DFT results

According to GFN1-xTB (tight binding), Ag3AuI4 in P3m1, no. 156 (biaxial ε∥ = -1%, (0001) plane) (remark: doubtful: it relaxed to a cell whose proportions differ from the given one's by over 8%) has a V/N of 33.1 Å³ per atom.
According to PBE+D3(BJ), GaB3N3P in Cm, no. 8 has a V/N of 11.4 Å³ per atom.
As measured, MoRh3 (P63/mmc) has a volume of 14.02 Å³/atom (diffraction). At the MACE-MPA-0 (machine-learned potential) level, MoRh3 in Pm-3m, no. 221 shows a V/N of 14.4 Å³ per atom.
When Pt2Si (I4/mmm) at ambient pressure is measured, the volume is 15.49 Å³/atom (diffraction). At the PBE level, α-diplatinum silicide (10 GPa) shows a V/N of 15.1 Å³ per atom.
At the PBE level, KSr2AsCl2 in P-6m2, no. 187 shows a V/N of 32.6 Å³ per atom.
Experimentally, Nd2NiO4 (I4/mmm) has a volume of 12.96 Å³/atom (diffraction). At the rigid-ion Morse (force field) level, Nd2NiO4 in I4/mmm, no. 139 shows a V/N of 14.1 Å³ per atom.
At the LDA level, In5Sn in R32 shows a V/N of 25.2 Å³ per atom.
According to PET-OMat-S (machine-learned potential), Cs2PbGeI6 in Fm-3m, no. 225 (biaxial ε∥ = +2%, (001) plane) has a V/N of 49.2 Å³ per atom.
At the LDA level, Ga4Al3As7 in Cm, no. 8 (biaxial ε∥ = -1.2%, (100) plane) shows a V/N of 22.0 Å³ per atom.
At the CHGNet 0.3.0 (machine-learned potential) level, Sr2InVO6 in Fm-3m shows a V/N of 13.1 Å³ per atom.
At the Stillinger-Weber (force field) level, Cd2ZnS2Se in Imm2 shows a V/N of 24.1 Å³ per atom.
At the AM05 level, GaAlBN3 in P3m1 shows a V/N of 9.2 Å³ per atom.
According to r2SCAN+D3(BJ), SnCuO2 in P4mm, no. 99 (remark: doubtful: it relaxed to a cell whose proportions differ from the given one's by over 8%) has a V/N of 15.9 Å³ per atom.
According to MACE-MPA-0 (machine-learned potential), Co3Au3Sn2 in Amm2 has a V/N of 17.2 Å³ per atom.
In the lab, CsCdCl3 (Pm-3m) shows a volume of 28.12 Å³/atom (diffraction). According to LDA, cubic CsCdCl3 in Pm-3m has a V/N of 27.4 Å³ per atom.
In the lab, unstrained CaTiO3 (Pnma) shows a volume of 11.18 Å³/atom (diffraction). At the rigid-ion Morse (force field) level, orthorhombic CaTiO3 in Pnma (-1% uniaxial strain along [001]) shows a V/N of 11.2 Å³ per atom.